Calculated properties

α-Ga4GeO8 (C2/m, no. 12), -3% uniaxial strain along [010] / GFN1-xTB (tight binding) / energy relative to the unstrained cell: 5.377 meV/atom / uniaxial stress, positive in tension: -4.614 GPa
Nb2Co2Al (Immm) / HSE06 (remark: doubtful: the reference from which the result counts may be unsound) / formation energy: -0.02 eV/atom
BaCuTiH6 (F-43m, no. 216), -0.5% uniaxial strain along [111] / PBEsol / density of states within about 0.2 eV of the Fermi level: 0.755 states/eV per atom / spin polarisation near the Fermi level: 90.92 % / largest spin moment on one atom: 0.815 μB / energy relative to the unstrained cell: -0.965 meV/atom / uniaxial stress, positive in tension: 0.338 GPa
post-perovskite MgSiO3, -2% biaxial strain in the (001) plane / rigid-ion Morse (force field) / volume: 8.5 Å³/atom [experimental value: unstrained MgSiO3 (Pbca): volume 10.43 Å³/atom (diffraction)]